Simulation summary

According to r2SCAN, rhombohedral Al₂B₃P₄As (R3m) (-1% biaxial strain in the (0001) plane) has a strain normal to the (0001) plane of 0.331 %.
According to r2SCAN, tetragonal CaWO₄ has a volume of 13.1 Å³ per atom. Experimentally, it has a volume of 13.04 Å³/atom (298 K, diffraction).
According to r2SCAN, cubic Mo₄NiGaS₈ (F-43m) (on the lattice of Cr4NiGaS8) has a bulk modulus of 129 GPa.
According to r2SCAN, orthorhombic Zr₃Ga₅ (Pmmm) (on the lattice of Ti3Ga5) has a calculated band gap of 0.00 eV.
At the PBEsol level, NiF2 (Pa-3) (on the lattice of PdF2) shows a net magnetic moment of 0.67 μB per atom.
At the PBEsol level, Ba2CaSe3 (P-3m1) shows a calculated band gap of 1.72 eV.
According to r2SCAN, BaCo2Si (P63/mmc) (-2.4% biaxial strain in the (0001) plane) (remark: doubtful) has a volume of 20.0 Å³ per atom.
According to PBEsol, trigonal Ag₂PtCu₄Al₃ (P3m1) has a density of states within about 0.2 eV of the Fermi level of 0.352 states/eV per atom.
At the LAK level, cubic BaBiN₃ (Pm-3m) shows a calculated band gap of 0.00 eV.
At the r2SCAN level, trigonal BaIrGeO₆ (P312) shows a lattice constant a of 5.127 Å, a lattice constant c of 5.795 Å, a density of 6.269 g/cm³ and a mean distance to the nearest neighbour of 1.997 Å.
According to OFR2, tetragonal TiLi (P4/nmm) has a calculated band gap of 0.00 eV.
At the PBEsol level, rhombohedral KYS₂ (R-3m) shows a mean electron effective mass of 0.54 electron masses.